## NaLuO₂ (sodium lutetium oxide) (space group R3̄m, #166)
HSE06 results
calculated least direct gap: 5.59 eV

## Co2FeO4 (space group Imma)
HSE06 results
calculated least direct gap: 2.60 eV
density: 5.63 g/cm³
energy above competing phases: 25 meV/atom

## Rb₃Mg₂Cl₇ (rubidium magnesium chloride) (space group I4/mmm, #139)
HSE06 results
calculated least direct gap: 6.48 eV

## Cu₂ZnSiTe₂S₂ (space group C2, #5)
HSE06 results
calculated least direct gap: 1.78 eV

## K₂SnSe₃ (potassium tin selenide) (space group P1̄, #2)
HSE06+D3 results
calculated least direct gap: 2.67 eV
calculated band gap with spin-orbit coupling: 2.61 eV
density: 3.87 g/cm³
energy above competing phases: 26 meV/atom
observed: density = 3.53 g/cm³ (triclinic, single crystal, calculated from X-ray cell)

## NaY(SO₄)₂ (space group C2/m, #12)
HSE06 results
calculated least direct gap: 7.10 eV

## Cs₂Mg₃SnP₄ (cesium magnesium tin phosphide) (space group Ibam, #72)
HSE06 results
calculated least direct gap: 2.19 eV

## CuIn₅Te₈ (copper indium telluride) (space group C2, #5)
HSE06 results
calculated least direct gap: 0.96 eV
calculated band gap with spin-orbit coupling: 0.77 eV
observed: CuIn5Te8 (alloy, I-42m): band gap = 0.94 eV (UV-vis absorption)

## ordered In₀.₇₅Ga₀.₂₅N (space group Cm, #8)
HSE06 results
calculated least direct gap: 1.01 eV
calculated band gap with spin-orbit coupling: 1.01 eV

## Cr₂SiO₄ (space group Fddd, #70)
r2SCAN results
calculated least direct gap: 2.41 eV

## AgPd₂Se₃ (silver palladium selenide) (space group P3̄m1, #164)
HSE06 results
calculated least direct gap: 0.30 eV
calculated band gap with spin-orbit coupling: 0.16 eV

## C₂ONSF (space group Pca2₁, #29)
HSE06 results
calculated least direct gap: 4.70 eV